## perovskite SrIrO3 (Pnma), (100) surface, 11.2 Å film
HSE results
remark: doubtful: the cells may differ in a second way, such as a distortion that only some of them made, so their differences needn't come from the stated change
density of states within about 0.2 eV of the Fermi level: 0.363 states/eV per atom

## hexagonal Nb$_5$Ge$_3$, neutral O in an interstitial position, 32-site supercell
r²SCAN-L results
density of states within about 0.4 eV of the Fermi level: 0.619 states/eV per atom

## BaAuGe (11$\bar{2}$0) surface (P$\bar{6}$m2), 6.7 Å slab
HSE results
work function: 3.01 eV

## HfS$_3$, sheet
HSE results
electron affinity: 4.67 eV

## La$_2$Au$_3$GaAl$_4$ (C222), substitutional Lu impurity at the La site, 1/6 substitution
AM05 results
density of states within about 0.4 eV of the Fermi level: 0.435 states/eV per atom

## UCoAl (10$\bar{1}$0) surface (P$\bar{6}$2m), 22.3 Å slab
r²SCAN results
remark: doubtful
net moment: 0.58 μB per atom

## Ti$_3$Co$_2$Cu$_3$ (P$\bar{6}$2m), substitutional Ag impurity at the Cu site, 1/9 substitution
r²SCAN+SOC results
remark: doubtful: it includes the strain energy of another functional's geometry
substitution energy: 0.26 eV

## MnBi2Te4 (P-1)
r²SCAN0 results
remark: not the ground state; doubtful
calculated widest gap near the Fermi level: 1.944 eV
calculated gap between filled and empty levels: 1.944 eV
measured: MnBi2Te4 (R-3m): band gap 0.17 eV (single crystal, 30 K, infrared interband onset)

## RbAu$_2$PSe$_4$ (010) surface (I222), 16.0 Å slab
GAM results
remark: doubtful: it includes the strain energy of another functional's geometry
surface energy: 0.09 J/m²

## Ag$_7$Cu$_2$ (R$\bar{3}$), neutral missing Ag atom (next to 6 Ag and 6 Cu), 36-atom supercell, Cu-rich conditions
HSE results
remark: doubtful: it includes the strain energy of another functional's geometry
defect formation energy: 0.89 eV

## LaSc$_2$In$_3$ (P4/mmm)
GGA-PBEsol results
volume: 24.1 Å³ per atom

## PdAu$_2$Cu$_4$Sn$_5$ (P3m1), substitutional Mn impurity at the Cu site (site 1 of 4), 1/12 substitution
r²SCAN results
remark: doubtful
substitution energy: -0.03 eV

## Sc$_2$SbSe (Pnma), substitutional Mo impurity at the Sb site, 1/8 substitution
r²SCAN results
lattice constant a: 6.867 Å
lattice constant b: 3.988 Å
lattice constant c: 13.58 Å
mean distance from the doped site to its 7 nearest neighbours: 2.791 Å
change in volume per atom: -0.689 %

## LaTiO$_3$ (001) surface (C2/m), 17.5 Å slab
AM05 results
density of states within about 0.2 eV of the Fermi level: 0.349 states/eV per atom

## Zr$_3$SSe$_3$Te$_2$ (P3m1), substitutional Nb impurity at the Zr site (site 3 of 3), 1/12 substitution
r²SCAN+D3(BJ) results
substitution energy: 2.61 eV

## Ca3Cu2O5 (Immm), (010) surface, 7.6 Å film
WC results
remark: doubtful: it includes the strain energy of another functional's geometry
surface energy: 1.35 J/m²

## BaPdO3 (C2/m)
MACE-MPA-0+D3(BJ) (machine-learned potential) results
shear modulus (Hill average): 27.30 GPa
Young's modulus (Hill average): 72.38 GPa
Poisson's ratio (Hill average): 0.326
longitudinal speed of sound in a polycrystal: 4.056 km/s
transverse speed of sound in a polycrystal: 2.061 km/s
elastic Debye temperature: 278.4 K

## La$_2$Zn$_3$Al$_6$ (10$\bar{1}$0) surface (P$\bar{6}$2m), 13.4 Å slab
PET-OMat-S (machine-learned potential) results
surface energy: 1.08 J/m²

## Ti$_3$NbC$_2$N$_2$ (11$\bar{2}$0) surface (R3m), 6.1 Å slab
r²SCAN results
density of states within about 0.2 eV of the Fermi level: 0.464 states/eV per atom

## WMo9Ge6 (C2), Pb substituting for Mo (6-fold site), 1 in 18
vdW-DF-cx results
density of states within about 0.4 eV of the Fermi level: 0.768 states/eV per atom

## Y$_4$SbBi$_3$ (P2/c), neutral missing Y atom (next to 4 Bi and 2 Sb), 32-site supercell
GGA-PBEsol results
density of states within about 0.4 eV of the Fermi level: 0.343 states/eV per atom

## MgFeF4 (C2/c), Cl substituting for F (next to 1 Fe and 2 Mg), 1 in 16
M05-2X results
remark: doubtful
calculated widest gap near the Fermi level: 8.270 eV

## Ca2Y4Au4ZnAgIn6 (Imm2)
GGA-PBEsol results
volume: 22.2 Å³ per atom

## ZrPdSi (Pnma), neutral missing Zr atom, 24-atom supercell, referenced to the pure elements
SevenNet-0 (machine-learned potential) results
defect formation energy: 2.97 eV